Benchmark for YbAuSi (Imm2)

Volume
- calculated, r2SCAN+rVV10: 19.22 Å³/atom
- calculated, r2SCAN: 19.52 Å³/atom
- expt.: 19.49 Å³/atom (diffraction)